Simulation summary

With GGA-PBE, we obtain for a neutral missing O atom (site 2 of 6) in GaAl₃O₆ (space group Cm) (periodic cell with 30 atoms) a theoretical largest energy gap near the Fermi level of 3.089 eV and a theoretical E_gap (HOMO-LUMO) of 3.089 eV. Measurements on GaAl3O6 (alloy, R-3c) find a band gap of 7.88 eV (film, XPS energy-loss onset).

Calculations on the Li₂SnN₂(101̄1) surface (space group P3̄m1) (7.6-Å-thick slab) with PET-OMAD-S (machine-learned potential) yield a surface energy γ of 0.80 J/m^2.

With GGA-PBEsol, we obtain for Si2As2O (space group Cmc21) a volume per atom of 19.7 Å³ per atom.

Calculations on the (11-20) surface of AlBN2 (space group R3m) (8.5 Å film) with rSCAN yield a theoretical minimum vertical band gap of 3.023 eV.

With PET-OMat-S (machine-learned potential), we obtain for the β-MoSi₂(0001) surface (8.8-Å-thick slab) a surface energy γ of 1.71 J/m^2.

Calculations on the Mg₂CdO₃(010) surface (space group Immm) (9.0-Å-thick slab) with GGA-PBE yield a surface energy γ of 0.61 J/m^2.

With GGA-PBE, we obtain for ScTaPd₂Sn₂ (space group R3m) a modulus of rigidity (Hill average) of 53.38 GPa, a Young's modulus (Voigt–Reuss–Hill average) of 139.3 GPa, a C11 of 197.3 GPa, a C12 of 85.97 GPa and a C13 of 76.87 GPa.

Calculations on Hf4AlN3 (space group P63/mmc) with r²SCAN yield a DOS within ~0.4 eV of E_F of 0.228 states/eV per atom.

With GFN1-xTB (tight binding), we obtain for an O substitutional on C in Si₇C (space group P4̄m2) (1 in every 4 substituted) a DOS within ~0.4 eV of E_F of 0.057 states/eV per atom.

With r²SCAN, we obtain for the In₂SbAs(010) surface (space group Cm) (13.4-Å-thick slab) a valence band maximum below the vacuum level of 4.90 eV.

With optB88-vdW, we obtain for the rock-salt TaC(001) surface (space group Fm3̄m) (9.0-Å-thick slab) a work function of 3.85 eV. When it is measured, the work function is 4.3 eV ((001) face, experiment quoted from Aizawa).

Calculations on the wurtzite ZnSe(101̄0) surface (space group P6₃mc) (6.9-Å-thick slab) with GGA-PBEsol yield a surface energy γ of 0.36 J/m^2. As measured, ZnSe (F-43m) has a surface energy of 0.6 J/m² ((110) face, fracture energy, fracture experiments).

With r²SCAN+rVV10, we obtain for a free-standing 2D crystal of Bi₂Se₃ a theoretical largest energy gap near the Fermi level of 1.217 eV and a theoretical E_gap (HOMO-LUMO) of 1.217 eV.

Calculations on a B substitutional on Si (site 4 of 5) in SiGe (space group Cm) (1 in every 15 substituted) with GGA-PBEsol (remark: doubtful) yield an energy of substitution of 0.69 eV.

Calculations on the Cd₂ZnS₂Se(100) surface (space group I4̄m2) (8.1-Å-thick slab) with r²SCAN+D3(BJ) yield a valence band maximum below the vacuum level of 5.94 eV.

With LDA, we obtain for a free-standing 2D crystal of SnSSe (space group Cm) (layer count 1) (remark: doubtful: it includes the strain energy of another functional's geometry) an E_f of -0.38 eV atom⁻¹.